PBEsol gives BeCdSe2 [P-4m2] (biaxial ε_∥ = -0.5%, (001) plane) a computed minimum direct band gap of 1.447 eV.

HSE12s gives BaAlZn2 [Fm-3m] an average v_F of 9.680 10⁵ m/s.

r2SCAN+D3(BJ) predicts that Cu2HOCl [P4mm] has a density of 4.679 g/cm^3, an average nearest-neighbor distance of 1.699 Å, a lattice parameter along the a axis of 3.803 Å, a length of lattice vector c of 4.405 Å and a mean Cu-site bond distance (CN = 2) of 2.013 Å.

r2SCAN+rVV10 gives Sc3Zn2Ga [P-3m1] (biaxial ε_∥ = +0.8%, (0001) plane) a density of electronic states g(E) within roughly 0.2 eV on either side of the Fermi level of 0.679 states/eV per atom.

PBEsol gives ordered Cs0.5Li0.5S [Imm2] a computed VBM–CBM gap of 1.7 eV.

MACE-MPA-0 (machine-learned potential) predicts that Al4PAs2Sb [R3m] has an incompressibility of 76 GPa.

PBEsol predicts that Ti2Ag [I4/mmm] (-0.5% uniaxial strain along [001]) has a volume of 17 Å³ per atom.

Tersoff (force field) predicts that zinc-blende GaN [F-43m] (uniaxially strained by -3% along [111]) has a total energy per atom referenced to zero strain of 10.33 meV atom⁻¹ and a uniaxial tensile stress (negative in compression) of -9.609 GPa.

SOGGA11 predicts that ordered CeCoSi1.5Ge1.5 [C2] has a volume of 18 Å³ per atom.

In experiments on Pd3Sn (Pm-3m), the volume is 15.61 Å³/atom (diffraction). HSE06 predicts that atokite (Pd3Sn) has a volume of 16 Å³ per atom.

PBEsol predicts that Ta2VGe6 [C222] has a lowest optical-branch frequency at the BZ center (negative for an imaginary mode) of 87.08 cm⁻¹, an electron-phonon interaction constant lambda of 0.596 and an electron mean free path λ (300 K) of 3.934 nm.

r2SCAN+rVV10 predicts that Ti3C [Immm] has a volume of 14 Å³ per atom.

PBEsol predicts that Ti2NbCu6 [P6/mmm] has a volume of 13 Å³ per atom.

Measurements on unstrained LiNbO3 (R3c) find a refractive index of 2.2 (at 1060 nm, 298 K). G0W0+BSE gives ferroelectric LiNbO3 [R3c] (-0.5% biaxial strain in the (11-20) plane) an E_B of the lowest-lying direct exciton of 0.684 eV, a lowest bright exciton energy of 5.198 eV and a 589 nm refractive index with excitonic contributions included of 2.277.

PBEsol predicts that PbBeSnTe3 [Imm2] has an enthalpy of formation of -0.1 eV atom⁻¹.

rev-vdW-DF2 predicts that YSc3Al4Sn4 [Cm] (remark: doubtful: it includes the strain energy of another functional's geometry) has an enthalpy of formation of -0.4 eV atom⁻¹.

PBEsol predicts that InScB2P4 [I-42m] has a volume of 17 Å³ per atom.

PBEsol predicts that HgInAlTe4 [I-4] has a volume of 33 Å³ per atom.

PBEsol predicts that ordered SrAuAs0.5P0.5 [Amm2] (remark: doubtful: the gap is so narrow that the bands may be crossed or inverted) has a computed VBM–CBM gap of 0.0 eV.

HISS+SOC gives Ca2PtAuP2 [P-6m2] a density of electronic states g(E) within roughly 0.2 eV on either side of the Fermi level of 0.158 states/eV per atom.

SG4 gives CoPtNiSi3 [R3m] a density of electronic states g(E) within roughly 0.2 eV on either side of the Fermi level of 0.515 states/eV per atom.

LDA (VWN) predicts that SrGeS2 [R-3m] has an average electron effective mass of 0.27 m₀.

LDA predicts that MgZr2O5 [Cmcm] has an enthalpy of formation of -3.5 eV atom⁻¹.

r²SCAN predicts that ordered Ga0.5Al0.5As0.5Sb0.5 [Pmm2] has a volume of 26 Å³ per atom.